Calculated properties

Task: estimate the DFT-HSE06 result for orthorhombic tridymite (SiO2) (C222_1) (+1.6% uniaxial strain along [100]).
Answer: unit-cell edge length a 5.110 Å, lattice parameter b 8.846 Å, lattice constant c 8.419 Å, crystallographic density Dx 2.097 g/cm³, mean NN distance 1.605 Å and smallest first-neighbour distance of silicon 1.602 Å
In the lab, SiO2 (C2221) shows a = 5.034, b = 8.755, c = 8.212 Å (diffraction, on the paper's own axes). In the lab, unstrained SiO2 (α-tridymite, C2221) shows a density of 2.26 g/cm³.

Q: What does HISS give for Hf2Zr2S3Se5 (P3m1) (-1.5% biaxial strain in the (0001) plane)?
A: The theoretical lowest direct bandgap is 2.017 eV.

Task: estimate the DFT-PBEsol result for SrCu3Ag2 (P6/mmm).
Answer: theoretical E_gap 0.00 eV

Task: estimate the DFT-r2SCAN result for MgZn2C3N6 (C2/m).
Answer: static dielectric constant ε0 13.5

Q: What does DFT-HSE06 give for B5N3Sb2 (Imm2)?
A: The DOS within ~0.2 eV of EF is 0.123 states/eV per atom.

Task: estimate the optB88-vdW result for AuInTe2 (P1).
Answer: mh* (harmonic average over directions) 0.963 m₀

Task: estimate the DFT (LDA) result for Ga2Al2N3As (P3m1).
Answer: atomic volume 13.0 A^3/atom

Q: What does DFT (LDA) give for zircon-type LuPO4?
A: The atomic volume is 11.1 A^3/atom.
As measured, it has a volume of 11.45 Å³/atom (diffraction).

Q: What does DFT-PBEsol give for Co6SiGe2 (P-62m)?
A: The net spin moment is 0.55 μB per atom.

Task: estimate the RPA@r2SCAN result for LiCaP (P-6m2).
Answer: ΔEf -1.00 eV per atom

Q: What does N12 give for rock salt SrO (+3.6% shear strain between [001] and [110]) (remark: without LO-TO splitting)?
A: The highest-frequency Γ mode without LO–TO splitting is 201 cm⁻¹.
Experimentally, unstrained SrO (Fm-3m) has a highest zone-centre phonon of 224.2 cm⁻¹ (TO mode).

Q: What does HSE06+D3(BJ) give for HfZrTiS6 (P312)?
A: The atomic volume is 20.2 A^3/atom.

Q: What does DFT-r2SCAN give for In2Ga2Al2Sb5As (P1)?
A: The ΔEf is -0.27 eV per atom.

Task: estimate the DFT-HSE06 result for LaYPtRh (Amm2).
Answer: atomic volume 22.9 A^3/atom

Q: What does DFT-PBEsol give for MgIn2SnO6 (R3) (+0.5% uniaxial strain along [1-100])?
A: The static dielectric constant ε0 is 12.1.

Task: estimate the DFT (LDA) result for Ti2CuAl5 (P4/mmm).
Answer: ΔEf -0.28 eV per atom